Calculated properties

Hf2RuCu in Fm-3m, #225
functional: AM05
lowest ω_opt(Γ) (< 0 if imaginary): 122.3 cm-1

Hg4STe3 in P3m1, #156
functional: PET-OMat-S (machine-learned potential)
average volume per atom: 34.4 A^3/atom

ZrTeS4 in P2/m
functional: HSE06+D3(BJ)
lowest ω_opt(Γ) (< 0 if imaginary): -40.74 cm-1

Ta2ZrWC2 in P3m1
functional: rSCAN
density of states N(E) averaged over approximately E_F ± 0.2 eV: 0.198 states/eV per atom

MgZn7O8 in P3m1, #156, +3% biaxial strain parallel to (0001)
functional: DD-r2SCANH
theoretical minimum vertical band gap: 3.770 eV

PbZrO3 (lead zirconate) in P21/m, #11
functional: LDA
remark: doubtful: it includes the strain energy of another functional's geometry
enthalpy of formation: -2.80 eV per atom

TiZr2S2Se4 in C2/m, #12, +2.25% biaxial strain parallel to (010)
functional: rVV10
remark: without LO-TO splitting
highest-frequency Γ mode without LO–TO splitting: 295 cm-1

MgZnSiS4 in Imma, #74
functional: PET-OMat-S (machine-learned potential)
enthalpy of formation: -0.75 eV per atom

Sc6Co2Ni3Pt in I4mm, #107
functional: r2SCAN
net magnetization: 0.15 μB/atom

hexagonal palladium monotelluride, +1% biaxial strain parallel to (0001)
functional: PET-OMat-S (machine-learned potential)
elastic strain energy: 2.076 meV atom⁻¹
direction-averaged in-plane stress σ_ip (positive for tension): 1.483 GPa

TaRh2 in Cmmm, #65, -0.8% biaxial strain parallel to (001)
functional: HSEsol+SOC
average volume per atom: 14.3 A^3/atom

BiAsSe3 in R3m
functional: r2SCAN+D3(BJ)
remark: without LO-TO splitting
highest-frequency Γ mode without LO–TO splitting: 221 cm-1

CrGe (chromium monogermanide) in P213, #198, +1.5% biaxial strain parallel to (001)
functional: LDA
density of states N(E) averaged over approximately E_F ± 0.2 eV: 0.934 states/eV per atom
spin polarization ratio near the Fermi energy: 33.65 %
largest on-site spin moment: 0.865 Bohr magnetons
elastic strain energy: 6.093 meV atom⁻¹
direction-averaged in-plane stress σ_ip (positive for tension): 5.029 GPa

SnBi3 in Pmm2
functional: PBEsol
bulk elastic modulus: 44 GPa

Ag2SnPbBr6 in Cm, +2% biaxial strain in the (001) plane
functional: PBEsol
remark: without LO-TO splitting
highest-frequency Γ mode without LO–TO splitting: 157 cm-1

Cu2ZnSiS4 in Pc, +1.5% biaxial strain in the (001) plane
functional: r2SCAN+D4
elastic strain energy: 4.027 meV atom⁻¹
direction-averaged in-plane stress σ_ip (positive for tension): 2.411 GPa

CsRbCdZrO4 in I-4, #82
functional: r2SCAN
enthalpy of formation: -2.23 eV per atom

Cu2CdGeTeSSe2 in Cm, #8
functional: PBEsol+D3
remark: doubtful: it includes the strain energy of another functional's geometry
mixing energy relative to Cu2CdGeS2Se2 and Cu2CdGeTe2Se2 in the Fmm2 structure: -1.740 meV atom⁻¹

Ag2HgSnS2TeSe in P1
functional: HSE06
enthalpy of formation: -0.30 eV per atom

VB3 in R-3m, #166, fixed WB3 cell
functional: optB88-vdW
density of states N(E) averaged over approximately E_F ± 0.2 eV: 0.506 states/eV per atom

2H-niobium disulfide, +2.4% biaxial strain parallel to (0001)
functional: LDA
average volume per atom: 18.2 A^3/atom

KLi2LaP2 in P-3m1, #164
functional: SCAN0
theoretical E_gap: 2.49 eV

Sc2S2Se in Immm, -1% uniaxial strain along [001]
functional: PBEsol on HSE06 bands with spin–orbit coupling
orientation-averaged electron mobility at 300 K: 83.09 cm² V⁻¹ s⁻¹
electron mobility parallel to the applied stress at 300 K: 69.34 cm² V⁻¹ s⁻¹
mean transverse electron mobility (⊥ to the loading axis, 300 K): 89.97 cm² V⁻¹ s⁻¹
orientation-averaged mobility of holes at 300 K: 96.44 cm² V⁻¹ s⁻¹
longitudinal hole mobility μ_h (along the stress, T = 300 K): 84.15 cm² V⁻¹ s⁻¹
mean hole mobility transverse to the applied stress at 300 K: 102.6 cm² V⁻¹ s⁻¹

Li2GeO3 (lithium metagermanate) in Cmc21, #36
functional: r2SCAN
theoretical E_gap: 4.43 eV
observed: optical gap = 6.0 eV